| Compound | Symmetry | Method | Result | experiment |
|---|---|---|---|---|
| BaNiF6 | R-3m | r2SCAN+U | conduction-band density-of-states effective mass 12 m_e; N<sub>c</sub> at 300 K 9.9e+20 cm⁻³; energy difference between the first and second conduction bands 0.00 eV; hole effective mass 3.8 m_e; hole DOS effective mass 4.2 m_e; 300 K effective density of valence-band states N<sub>V</sub> 2.2e+20 cm⁻³ | - |
| B20 nickel monosilicide | - | DFT (r2SCAN) | bare intraband plasma frequency ħω_p 2.93 eV; ħω of the lowest plasmon 21.37 eV; plasmonic figure of merit −ε′/ε″ at 633 nm 0.21; solar-weighted absorptance of an optically thick sample 41 %; fraction of daylight transmitted by a 10-nm-thick film 23 %; average imaginary part of the interband relative permittivity (800–2500 nm) 43 | NiSi (Pnma): plasma energy 3.8 eV (Drude fit to optical constants) |
| Cr2MnGa | Imm2 | DFT (r2SCAN) | Cr 3d orbital occupancy per atom 5.1; occupied Cr 3d band centre relative to E<sub>F</sub> -2.50 eV; Mn 3d orbital occupancy per atom 5.6; occupied Mn 3d band centre relative to E<sub>F</sub> -3.46 eV; Ga 4s orbital occupancy per atom 1.2; occupied Ga 4s band centre relative to E<sub>F</sub> -7.49 eV | - |
| GaInZnTe<sub>2</sub>S<sub>2</sub> | C2, no. 5 | r2SCAN+rVV10 | m<sub>e</sub>* along a 0.22 m_e; effective mass of electrons along the ab-plane normal 0.28 m_e; b-axis electron effective mass 0.29 m_e | - |
| FrAmSe2 | R-3m | r2SCAN+rVV10 | on-site magnetic moment m_Am 6.02 μ_B; on-site magnetic moment m_Se -0.14 μ_B | - |
| EuCsO<sub>2</sub> | P6<sub>3</sub>/mmc, no. 194 | DFT (r2SCAN) | volume per atom 19.3 Å³ per atom | - |
| delafossite AlAuO<sub>2</sub> | R-3m, no. 166 | DFT (r2SCAN) | convex hull distance ΔE<sub>hull</sub> 15 meV atom⁻¹; cohesive energy 5.26 eV/atom; theoretical density 9.55 g/cm3; SOC-corrected formation energy -2.081 eV/atom | - |
| PtCrTa<sub>6</sub> | I4/mmm, no. 139 | DFT (r2SCAN) | average Bader charge of Ta 0.34 e; average Bader charge of Cr -0.12 e; average Bader charge of Pt -1.91 e | - |
| Zn<sub>4</sub>(C<sub>2</sub>O<sub>4</sub>)(PO<sub>4</sub>)<sub>2</sub>·2H<sub>2</sub>O | P2<sub>1</sub>/c, no. 14 | hybrid DFT (HSE06) | calculated energy band gap 5.31 eV | - |
| MoNbS<sub>4</sub> | P-6m2, no. 187 | r2SCAN+rVV10 | 4d-projected local density of states at the Fermi level per eV per niobium atom 0.55; 4d-projected local density of states at the Fermi level per eV per molybdenum atom 0.070; 3p-projected local density of states at the Fermi level per eV per sulfur atom 0.052 | - |
| AlIn<sub>3</sub>Zn<sub>4</sub>Ca<sub>2</sub> | P-4m2, no. 115 | DFT (r2SCAN) | ρλ along the worst axis 15.6 ×10⁻¹⁶ Ω m² | - |
| Ba3In2Se6 | C2/c | r2SCAN+rVV10 | volume per atom 31.7 Å³ per atom | - |
| CdPd<sub>2</sub>Zr | Fm-3m, no. 225 | DFT (r2SCAN) | Bader volume averaged over Zr sites 13.7 Å³; Bader volume averaged over Pd sites 19.9 Å³; Bader volume averaged over Cd sites 16.8 Å³ | - |
| BaCa4Mg5 | P4/mmm | DFT (r2SCAN) | interband ε<sub>2</sub> at 0.5 eV 60; interband ε<sub>2</sub> at 0.75 eV 18; interband ε<sub>2</sub> at 1 eV 11; interband ε<sub>2</sub> at 1.25 eV 11; interband ε<sub>2</sub> at 1.5 eV 9.7; interband ε<sub>2</sub> at 2 eV 11 | - |
| Ag<sub>4</sub>Ca<sub>3</sub>Sr | Pmm2, no. 25 | DFT (r2SCAN) | hyperbolic window width 0.00 eV; average imaginary part of the interband relative permittivity (800–2500 nm) 27 | - |
| Ta<sub>9</sub>O<sub>25</sub>P | I-4, no. 82 | DFT (r2SCAN) | convex hull distance ΔE<sub>hull</sub> 0.0 meV atom⁻¹; cohesive energy 7.22 eV/atom; theoretical density 7.32 g/cm3; SOC-corrected formation energy -3.040 eV/atom | - |
| Hf3Zr3Co4 | Amm2 | DFT (r2SCAN) | Bader volume averaged over Hf sites 17.7 Å³; Bader volume averaged over Zr sites 15.0 Å³; Bader volume averaged over Co sites 18.9 Å³ | - |
| SrRhInSn | R3m | DFT (r2SCAN) | volume per atom 26.4 Å³ per atom | - |
| Ba2Pt3CuSi4 | P-4m2 | DFT (r2SCAN) | average Bader charge of Ba 1.26 e; average Bader charge of Pt -1.43 e; average Bader charge of Cu -0.10 e; average Bader charge of Si 0.47 e | - |
| Pd<sub>3</sub>Mg<sub>2</sub>As | R-3m, no. 166 | DFT (r2SCAN) | elastic stiffness constant C<sub>11</sub> 166 GPa; elastic stiffness constant C<sub>12</sub> 90.2 GPa; elastic stiffness constant C<sub>13</sub> 89.1 GPa; elastic stiffness constant C<sub>33</sub> 223 GPa; elastic stiffness constant C<sub>44</sub> 37.3 GPa; elastic stiffness constant C<sub>14</sub> 7.8 GPa | - |
| IrNi<sub>3</sub>Sc<sub>2</sub>Ge<sub>4</sub> | P-4m2, no. 115 | DFT (r2SCAN) | optical dielectric constant (real part, 633 nm) 2.2; ε″(633 nm) 20 | - |
| SrTeO3 | C2 | r2SCAN + spin-orbit coupling | valence-band spin splitting 1 meV; magnitude of the conduction-band spin splitting 5 meV | - |
| Tb<sub>2</sub>Ge<sub>2</sub>O<sub>7</sub> (terbium digermanate) | P4<sub>1</sub>2<sub>1</sub>2, no. 92 | DFT (r2SCAN) | electric field gradient V<sub>zz</sub> at Ge -8.25 ×10²¹ V/m²; η<sub>Q</sub>(Ge) 0.53; magnitude of C<sub>Q</sub>(Ge) 39.1 MHz; highest zero-field quadrupole resonance frequency of the Ge nuclei 6.37 MHz | - |
| C<sub>10</sub>H<sub>4</sub>Br<sub>4</sub>N<sub>2</sub> | Cc, no. 9 | r2SCAN+rVV10 | Bader volume averaged over C sites 9.7 Å³; Bader volume averaged over H sites 6.1 Å³; Bader volume averaged over N sites 15.0 Å³; Bader volume averaged over Br sites 35.9 Å³ | - |